Simulation summary

hybrid DFT (HSE06) gives MgB2O4 (C2/c) a computed smallest direct gap of 9.00 eV.
hybrid DFT (HSE06) predicts that Ge2As2Te5 (P-3m1) has a computed band gap E_g of 0.50 eV.
DFT (r2SCAN) predicts that Zr2Fe2Ca3SiO12(101) surface (I41/acd) (remark: may be polar) has an E_surf of 1.59 J m-2.
DFT (r2SCAN) gives GaIn3N4 (Cm) a lattice thermal conductivity along the a axis at 300 K from the Boltzmann transport equation with r2SCAN of 53.96 W/mK, a lattice thermal conductivity along the b axis at 300 K (BTE, r2SCAN) of 63.10 W/mK, a c-axis lattice thermal conductivity at 300 K from the Boltzmann transport equation with r2SCAN of 56.22 W/mK, a Λ_50 at 300 K (phonon BTE, r2SCAN) of 239.1 nm, a lattice contribution to the thermal conductivity at 300 K (directional average, single isotope per element, r2SCAN + BTE) of 58.29 W/mK and a r2SCAN BTE 4ph share of heat-carrying phonon scattering at T = 300 K of 6.1 %.
r2SCAN+rVV10 gives N2O(230) surface (Pnma) an E_surf of 0.11 J m-2.
r2SCANh gives CdAlSbTe (Pca21) an ε_∞ of 8.24, a min ω_opt(Γ) of 36 cm^-1 and a maximum zone-center phonon frequency with LO-TO splitting of 331 cm^-1.
a learned potential, harmonic, on a structure that the potential relaxed and DFT didn't gives WMn3O6 (R-3) a wavenumber of the lowest-lying q = 0 optical phonon computed with an ML potential (negative for an unstable mode) of 68 cm^-1, a highest zone-centre mode wavenumber from an ML force field neglecting LO/TO splitting of 813 cm^-1, a lowest vibrational wavenumber among modes that double the unit cell (machine-learned force field, negative when imaginary) of 40 cm^-1, a largest imaginary phonon frequency from a machine-learning potential (given as negative, 0 if none) of 0 cm^-1, a maximum phonon frequency (machine-learning potential) of 814 cm^-1 and an average phonon frequency from a machine-learning interatomic potential of 325 cm^-1.
DFT (r2SCAN) gives PtLi2O2 (Immm) (remark: with spin-orbit coupling) a formation energy ΔE_cp relative to the most competing phases of 40 meV atom⁻¹.
DFT (r2SCAN) gives NaNi4P2 (P42/mnm) an electrical resistivity of a square nanowire 8 nm wide at 300 K (r2SCAN, with any SOC correction) of 25.2 μΩ·cm, a Drude relaxation time at 300 K (r2SCAN, with any spin-orbit correction) of 14.5 fs, a r2SCAN Ziman electron-phonon resistivity at 77 K, SOC-corrected where applicable of 2.78 μΩ·cm, a ħω_p (r2SCAN, incl. any SOC correction) of 3.72 eV, a temperature coefficient of the phonon-limited resistivity at 300 K (r2SCAN, with any spin-orbit correction) of 0.389 % per K and a r2SCAN electrical resistivity anisotropy ratio (max/min, including any SOC correction) of 1.81.
isotropic Eliashberg theory in r2SCAN gives In2ScSe4 (R-3m) a superconducting transition temperature from isotropic Eliashberg theory of 6.4 K.
linear response in r2SCAN gives In3S4 (C2/m) an electron-phonon interaction constant λ of 0.64.
HSEsol gives cubic spinel In2ZnO4 a computed smallest direct gap of 3.01 eV, a crystallographic density D_x of 6.89 g/cm³ and a formation energy ΔE_cp relative to the most competing phases of 32 meV atom⁻¹.
r2SCAN, quasi-harmonic to first order predicts that rock-salt LaP (Fm-3m) has a mean linear thermal expansion coefficient at 300 K from r2SCAN of 8.8 ppm/°C, a mean linear CTE (300–1000 K, r2SCAN) of 9.1 ppm/°C, a r2SCAN-calculated mean Grüneisen constant at 300 K of 1.421 and a constant-volume thermal pressure coefficient at 300 K from the r2SCAN functional of 1.99 MPa/K.
vdW-DF-cx predicts that Sn2La4I3 (P-3m1) has a total magnetic moment per atom of 0.00 μ_B/atom.
DFT (r2SCAN) predicts that δ′-SrSiO3 (P21/c) has a volume per atom of 13.7 Å³/atom. In experiments on SrSiO3 (C2/c), the volume is 14.87 Å³/atom (293 K, diffraction).
DFT (PBEsol) predicts that MgAgAs-type PtTiGe (temperature: 300) has a maximum directional κ_lat at T = 300 K from the phonon BTE with PBEsol force constants of 27.53 W/mK, an average lattice thermal conductivity of the isotopically pure crystal at 300 K (BTE, PBEsol) of 28.29 W/mK, a proportion of heat-carrying phonon scattering caused by 4-phonon interactions at 300 K (Peierls-Boltzmann equation, DFT-PBEsol) of 3.2 %, a Λ_50 (PBEsol phonon BTE, 300 K) of 174.9 nm, a κ_L along a at 300 K (PBEsol, phonon BTE) of 27.53 W/mK and a lattice thermal conductivity along the b axis at 300 K from the Boltzmann transport equation with PBEsol of 27.53 W/mK.
the Boltzmann equation for a metal (r2SCAN, scaled by Ziman's formula, with PBEsol's spin-orbit correction) gives Bi4Ba10O3 (I4/mmm) a r2SCAN Ziman electron-phonon resistivity at 77 K, SOC-corrected where applicable of 27.18 μΩ·cm.
DFT (r2SCAN) gives GaPu2 (P63/mmc) an enthalpy of formation of -0.41 eV per atom.
r2SCAN+rVV10 predicts that Ag2SbTe3 (Immm) has a rigidity modulus of 23 GPa and an E of 62 GPa.
DFT (r2SCAN) gives AlMoHf(011) surface (Amm2) an E_surf of 2.31 J m-2.
r2SCAN+rVV10 predicts that Pb2ZnHgSb4 (I-4) has a volume per atom of 34.2 Å³/atom.
DFT (r2SCAN) gives Ir2Ba3O9 (R-3m) a volume per atom of 14.0 Å³/atom.
hybrid DFT (HSE06) predicts that CuKTe (P63/mmc) has a computed smallest direct gap of 1.75 eV.
DFT (r2SCAN) predicts that β-Er2Si2O7 has a lattice thermal conductivity along the a axis at 300 K from the Boltzmann transport equation with r2SCAN of 10.74 W/mK, a lattice thermal conductivity along the b axis at 300 K (BTE, r2SCAN) of 6.54 W/mK, a c-axis lattice thermal conductivity at 300 K from the Boltzmann transport equation with r2SCAN of 8.40 W/mK, a Λ_50 at 300 K (phonon BTE, r2SCAN) of 62.6 nm, a lattice contribution to the thermal conductivity at 300 K (directional average, single isotope per element, r2SCAN + BTE) of 8.67 W/mK and a r2SCAN BTE 4ph share of heat-carrying phonon scattering at T = 300 K of 11.6 %. Experiment gives it a thermal conductivity of 4.6 W/(m K) (polycrystal, 295 K, steady-state thermoreflectance).
DFT (r2SCAN) predicts that Er2NiGe (Amm2) (remark: 4f moments left out) has a total magnetic moment per atom of 0.00 μ_B/atom.
r2SCANh gives TiMgN2 (R-3m) a total magnetic moment per atom of 0.00 μ_B/atom.
DFT (r2SCAN) predicts that Ru2SiB2 (I4/mmm) has a computed band gap E_g of 0.00 eV.
DFT (r2SCAN) gives Y4BSe3 (Cmmm) a bulk modulus of 80 GPa.
DFT (r2SCAN) predicts that AlCu2La2 (Immm) has a volume per atom of 22.4 Å³/atom.
DFT (r2SCAN) gives Cu2SnSe2S (Cc) (temperature: 300) a r2SCAN BTE 4ph share of heat-carrying phonon scattering at T = 300 K of 12.8 % and a Λ_50 at 300 K (phonon BTE, r2SCAN) of 136.5 nm.
r2SCANh gives Ta5NaK4O15 (Pmm2) an ε_∞ of 4.53, a min ω_opt(Γ) of -31 cm^-1 and a maximum zone-center phonon frequency with LO-TO splitting of 932 cm^-1.
ensemble Monte Carlo (on r2SCAN's valleys corrected by HSE06) gives ZnSnAsP (I212121) a mean electron velocity over the first 50 nm of travel (E = 100 kV/cm) of 4.50 10⁷ cm/s and an electron v_d (100 kV/cm) of 0.76 10⁷ cm/s.